Simulation summary

| Crystal | Symmetry | Method | Computed band gap [eV] | experiment |
|---|---|---|---|---|
| Sr<sub>2</sub>ZrO<sub>2</sub>Se<sub>2</sub> | No. 139 | CAM-B3LYP | 5.61 | - |
| GaBN<sub>2</sub> | No. 39 | PBE0 | 4.69 | - |
| bismuth indium sulfide BiInS<sub>3</sub> | No. 36 | HSE06+D3(BJ) | 2.33 | BiInS3 (Pnma): band gap = 1.3 eV (film, 500 nm, optical absorption) |
| cubic perovskite strontium stannate | - | HSE03 | 2.89 | SrSnO3 (perovskite, Pnma): optical gap = 4.06 eV |